{"compound": "GeSSe", "system": "2D form, on the lattice of SnSSe", "method": "rev-vdW-DF2", "remark": "doubtful", "ionization energy [eV]": 7.04}
{"compound": "magnesium zinc oxide (Mg2ZnO3)", "space_group": "P-3m1", "system": "-0.5% uniaxial strain along [0001]", "method": "PBEsol+D3(BJ)", "energy relative to the unstrained cell [meV/atom]": 0.218, "uniaxial stress, positive in tension [GPa]": -1.522}
{"compound": "CuPt-ordered AlGaAs2", "method": "GW (G0W0 from PBEsol)", "calculated band gap [eV]": 1.44}
{"compound": "titanium nickel silicide (Ti3NiSi4)", "space_group": "Pm", "system": "+1.5% uniaxial strain along [010]", "method": "MACE-MPA-0 (machine-learned potential)", "volume [Å³/atom]": 14.0}
{"compound": "niobium tungsten palladium silicide (Nb3WPd4Si4)", "space_group": "Pm", "method": "PBEsol", "energy of formation [eV/atom]": -0.65}
{"compound": "Sr2N (strontium subnitride)", "space_group": "R-3m", "system": "on the lattice of Ca2N", "method": "r2SCAN", "mean distance to the nearest neighbour [Å]": 2.496, "mean distance from the Sr site to its 3 nearest neighbours [Å]": 2.496}
{"compound": "ZrC (zirconium carbide)", "space_group": "R3m", "method": "r2SCAN", "volume [Å³/atom]": 16.4, "measured": "ZrC (Fm-3m): volume = 12.98 Å³/atom (298 K, diffraction)"}
{"compound": "vanadium niobium oxide (VNbO4)", "space_group": "I-4m2", "system": "spins ferromagnetic", "method": "PBE+rVV10L", "density of states within about 0.4 eV of the Fermi level [states/eV per atom]": 0.515, "spin polarisation near the Fermi level [%]": 86.98, "largest spin moment on one atom [μB]": 1.657}
{"compound": "TaGeSi", "space_group": "Fdd2", "method": "MACE-MPA-0 (machine-learned potential)", "energy of formation [eV/atom]": -0.34}
{"compound": "MnTe (manganese telluride)", "space_group": "Fm-3m", "system": "+1% biaxial strain in the (111) plane", "method": "PBEsol", "remark": "not the ground state", "volume [Å³/atom]": 22.1, "measured": "unstrained MnTe (P63/mmc): volume = 25.20 Å³/atom (diffraction)"}
{"compound": "Bi4PO4I", "space_group": "C2/m", "method": "PBEsol", "volume [Å³/atom]": 19.3}
{"compound": "magnesium indium aluminum oxide (MgInAlO4)", "space_group": "R3m", "system": "+2% uniaxial strain along [1-100]", "method": "PBEsol", "lattice constant a [Å]": 3.328, "lattice constant c [Å]": 25.03, "density [g/cm³]": 4.843, "mean distance to the nearest neighbour [Å]": 1.943, "shortest distance from O to its first shell of neighbours [Å]": 1.852, "longest distance from O to its first shell of neighbours [Å]": 2.199}
{"compound": "Nb-Mo compound Nb2Mo5", "space_group": "Fmmm", "system": "+2% uniaxial strain along [100], other dimensions held", "method": "PBEsol", "density of states within about 0.2 eV of the Fermi level [states/eV per atom]": 0.536, "energy relative to the unstrained cell [meV/atom]": 7.741, "uniaxial stress, positive in tension [GPa]": 8.255}
{"compound": "Ti6CrC4Si", "space_group": "P-6m2", "method": "PET-OMat-S (machine-learned potential)", "lowest optical phonon at the zone centre (negative if imaginary) [cm⁻¹]": 71.26}
{"compound": "lead copper hydride (Pb2CuH6)", "space_group": "I4/mmm", "method": "PET-OMAD-S (machine-learned potential)", "remark": "doubtful: it relaxed to a cell whose proportions differ from the given one's by over 8%; without LO-TO splitting", "top optical phonon [cm-1]": 1435}
{"compound": "Hf4CrN5", "space_group": "I4/m", "system": "-1% biaxial strain in the (001) plane", "method": "MACE-MPA-0 (machine-learned potential)", "energy relative to the unstrained cell [meV/atom]": 3.234, "mean in-plane stress, positive in tension [GPa]": -4.806}